{"compound": "C7H4AsF7N4S3", "space_group": "P-1, #2", "method": "r2SCAN+rVV10", "2p-projected electron count per F site in the occupied bands": 5.5, "occupied F 2p band center relative to the valence band maximum [eV]": -4.57}
{"compound": "CoPtP", "space_group": "F-43m, #216", "method": "r2SCAN", "volume-normalized absorption cross section of a small nanosphere in water (400–700 nm) [μm²/μm³]": 15, "volume-normalized absorption cross section of a small nanosphere in water (700–1350 nm) [μm²/μm³]": 5.2}
{"compound": "KRe2O4F7", "space_group": "P2/c, #13", "method": "r2SCAN+rVV10", "rigidity modulus [GPa]": 14.5, "Young's modulus of elasticity [GPa]": 35.7, "Poisson's ratio σ": 0.23, "volumetric mass density [g/cc]": 5.27, "bulk modulus (K) [GPa]": 22.0, "universal anisotropy factor AU": 0.14}
{"compound": "MgVF5", "space_group": "C2/c, #15", "method": "r2SCAN+U", "conduction-band density-of-states effective mass [mₑ]": 20, "CB effective density of states at 300 K [cm^-3]": 2.2e+21, "energy distance to the next-lowest conduction band with the same spin orientation [eV]": 1.18, "effective hole mass for density of states calculations [mₑ]": 38, "valence-band effective DOS at 300 K [cm^-3]": 5.8e+21, "energy offset ΔE to the next same-spin valence band [eV]": 0.21}
{"compound": "BaSrPdSi3", "space_group": "Fmmm, #69", "method": "r2SCAN", "average QTAIM atomic volume of Ba [Å3]": 26.3, "average QTAIM atomic volume of Sr [Å3]": 20.0, "average QTAIM atomic volume of Pd [Å3]": 26.1, "average QTAIM atomic volume of Si [Å3]": 24.8}
{"compound": "ZrTaNb2", "space_group": "Fm-3m, #225", "method": "r2SCAN", "plasma frequency ωp [eV]": 7.53, "Fermi velocity vF (rms) [×10⁵ m/s]": 5.02, "resistivity–mean free path product (ρλ) [×10⁻¹⁶ Ω m²]": 4.69}
{"compound": "U2H2BrCl3", "space_group": "P3m1, #156", "method": "r2SCAN+rVV10", "magnetic moment per atom [Bohr magnetons per atom]": 0.00}
{"compound": "BaAu4Al8Ge", "space_group": "P4mm, #99", "method": "r2SCAN", "N(EF) [per eV per atom]": 0.27}
{"compound": "TlMnIO6", "space_group": "P312, #149", "method": "r2SCAN", "average spin moment ms per Mn site including the moments it induces [Bohr magnetons]": 3}
{"compound": "Zr4RhCu3", "space_group": "R-3m", "method": "r2SCAN", "average Bader charge of Zr [e]": 1.36, "average Bader charge of Rh [e]": -2.02, "average Bader charge of Cu [e]": -1.14}
{"compound": "Pd5CuGa6", "space_group": "Cmmm", "method": "r2SCAN", "spectral width of the hyperbolic regime [eV]": 0.00, "absorptive part ε2 of the interband dielectric function averaged from 800 to 2500 nm": 34}
{"compound": "KCuPuS3", "space_group": "Cmcm, #63", "method": "r2SCAN", "occupied Pu 5f band center relative to the valence band maximum [eV]": -1.45, "3p-projected electron count per S site in the occupied bands": 4.7, "occupied S 3p band center relative to the valence band maximum [eV]": -2.81}
{"compound": "YMg2Sn3", "space_group": "Cmmm", "method": "r2SCAN", "plasma frequency ωp [eV]": 6.15, "Fermi velocity vF (rms) [×10⁵ m/s]": 9.56, "resistivity–mean free path product (ρλ) [×10⁻¹⁶ Ω m²]": 13.1, "minimum unscreened plasma frequency [eV]": 5.16, "largest principal plasma frequency [eV]": 6.65, "product of bulk resistivity and mean free path (ρ0λ) along the optimal axis [×10⁻¹⁶ Ω m²]": 11.8}
{"compound": "ScPdZn11", "space_group": "C2/m, #12", "method": "r2SCAN", "maximum ρλ over the transport axes [×10⁻¹⁶ Ω m²]": 13.7}
{"compound": "TiNbN2", "space_group": "P4/mmm, #123", "method": "r2SCAN", "maximum ρλ over the transport axes [×10⁻¹⁶ Ω m²]": 5.15}
{"compound": "Sr2Au5Ge", "space_group": "I4mm, #107", "method": "r2SCAN", "reflectivity at 450 nm [%]": 60, "reflectivity at 550 nm [%]": 53, "reflectivity at 633 nm [%]": 61, "reflectivity at 650 nm [%]": 61}
{"compound": "MnGeO3", "space_group": "C2/c", "method": "r2SCAN+U", "maximum integrated spin magnetization within an atomic sphere [Bohr magnetons]": 4.22, "expt.": "ordered moment = 4.29 μB (for Mn, 4 K, neutron powder diffraction)"}
{"compound": "ScRuZn", "space_group": "Imma, #74", "method": "r2SCAN", "plasma frequency ωp [eV]": 4.24, "Fermi velocity vF (rms) [×10⁵ m/s]": 3.94, "resistivity–mean free path product (ρλ) [×10⁻¹⁶ Ω m²]": 11.7, "minimum unscreened plasma frequency [eV]": 4.13, "largest principal plasma frequency [eV]": 4.34, "product of bulk resistivity and mean free path (ρ0λ) along the optimal axis [×10⁻¹⁶ Ω m²]": 10.6}
{"compound": "MgZnF4", "space_group": "C2/m, #12", "method": "r2SCAN+rVV10", "effective mass of electrons along the crystallographic b axis [mₑ]": 0.51, "effective electron mass at 3° to the c direction [mₑ]": 0.52, "conduction-band effective mass 3° off the bc-plane normal [mₑ]": 0.63}
{"compound": "MnSb2N4H8S4", "space_group": "C2/c, #15", "method": "r2SCAN+rVV10", "average QTAIM atomic volume of Mn [Å3]": 11.2, "average QTAIM atomic volume of Sb [Å3]": 24.4, "average QTAIM atomic volume of N [Å3]": 11.8, "average QTAIM atomic volume of H [Å3]": 3.1, "average QTAIM atomic volume of S [Å3]": 29.2}
{"compound": "Cs2MgSnBr6", "space_group": "Fm-3m, #225", "method": "r2SCAN+rVV10 shifted to the HSE06 gap", "optical absorption edge at 10 μm⁻¹ (direct transitions only) [eV]": 3.57, "α_dir(589 nm) [per μm]": 0.00, "theoretical maximum power conversion efficiency of a 0.5 μm thick solar cell from direct absorption [%]": 1.2}
{"compound": "Ca3SiN3F", "space_group": "C2/c, #15", "method": "r2SCAN", "EFG Vzz (Si) [×10²¹ V/m²]": 1.78, "EFG asymmetry parameter η at the Si site": 0.35, "EFG Vzz (F) [×10²¹ V/m²]": -1.30, "EFG asymmetry parameter η at the F site": 0.26}
{"compound": "Y2TiAl3", "space_group": "R-3m, #166", "method": "r2SCAN", "Y 4d projected DOS at the Fermi level (states/eV per Y atom)": 0.31, "Ti 3d projected DOS at the Fermi level (states/eV per Ti atom)": 0.72, "Al 3p projected DOS at the Fermi level (states/eV per Al atom)": 0.10}
{"compound": "Ti3V3Ir2", "space_group": "Pmm2, #25", "method": "r2SCAN", "cell volume per atom [Å³/atom]": 14.5}